formula; symmetry; system; expt.; method; remark; result
GeSi2N4; Pm; -; -; LDA; doubtful: it includes the strain energy of another functional's geometry; enthalpy of formation -1.02 eV atom⁻¹
ZrTiS4; Pmmn; -; -; PBE; -; average electron effective mass 1.27 m_e
WMoS4; P-6m2; +2.25% biaxial strain in the (0001) plane; -; PBE+D3(BJ); without LO-TO splitting; maximum zone-center phonon frequency (no LO-TO splitting) 456 cm⁻¹
V2CSi; R-3m; -; -; PET-OMat-S (machine-learned potential); -; enthalpy of formation -0.47 eV atom⁻¹
Sn2HfGeAs4; Cm; -; -; PBEsol; -; first-shell ⟨d⟩ at the As site 2.602 Å
Al4AsSb3; R3m; -; -; SevenNet-0 (machine-learned potential); -; mean atomic volume 28.5 A^3/atom
WMoSSe3; P3m1; +1.5% biaxial strain in the (0001) plane; -; vdW-DF-C09; -; computed bandgap 0.41 eV
Mg4Zn3O7; Imm2; +2% biaxial strain in the (010) plane; -; rigid-ion Morse (force field); -; "strain energy per atom 7.081 meV per atom; average of the two in-plane principal stresses (tension taken as positive) 5.765 GPa"
AuI; -; sheet; -; PW91; -; ionisation energy 5.07 eV
CuTe; P63/mmc; -; -; rev-vdW-DF2; -; bulk modulus K 79 GPa
MgMn3Se4; P-4m2; -; -; HSE06; -; computed bandgap 3.30 eV
cubic Ca3NAs; -; -; Ca3NAs (Pnma): volume 21.45 Å³/atom (diffraction); MACE-MPA-0 (machine-learned potential); -; mean atomic volume 21.6 A^3/atom
MgCdSe2; P63mc; on the lattice of MgZnSe2; -; HSE06@PBE; -; computed bandgap 2.42 eV
Mn2Te3; R-3c; -; -; HSE06; -; magnetic moment per atom 0.00 μB per atom
Al2SiO5; C2/c; -; -; r²SCAN; -; relative energy E_rel (reference: Pnnm structure) 81.41 meV per atom
In5PAs2Sb2; R3m; +1.5% biaxial strain in the (0001) plane; -; PBE; -; "a-axis lattice constant 4.537 Å; lattice parameter c 54.42 Å; crystal density 5.127 g cm⁻³; mean nearest-neighbour (NN) spacing 2.699 Å; smallest first-neighbour distance of arsenic 2.672 Å; maximum first-shell bond length around arsenic 2.745 Å"
BeZnSeTe; Pmm2; +2.4% biaxial strain in the (100) plane; -; PBE+D3(BJ); -; mean atomic volume 23.2 A^3/atom
TaCu; R-3m; -; -; EAM (force field); without LO-TO splitting; maximum zone-center phonon frequency (no LO-TO splitting) 237 cm⁻¹
Fe6PtNi; P4/mmm; -; -; r²SCAN; -; magnetic moment per atom 2.33 μB per atom
Zn4GeSiO8; I-4; +4.5% uniaxial strain along [100]; -; HSE06@PBE; -; computed minimum direct band gap 4.273 eV
Al3As2Sb; Imm2; +2% biaxial strain in the (001) plane, other dimensions held; -; SevenNet-l3i5 (machine-learned potential); -; "strain energy per atom 8.231 meV per atom; average of the two in-plane principal stresses (tension taken as positive) 2.415 GPa"
MnHfF6; Fm-3m; -; -; PBEsol; doubtful: it includes the strain energy of another functional's geometry; enthalpy of formation -3.17 eV atom⁻¹
CaI2; -; two-dimensional (2D) nanosheet; -; PBEsol; -; ionisation energy 6.67 eV
CuAu-ordered GaAlN2; -; +2% biaxial strain in the (001) plane, other dimensions held; -; SCAN; -; "strain energy per atom 11.86 meV per atom; average of the two in-plane principal stresses (tension taken as positive) 8.780 GPa"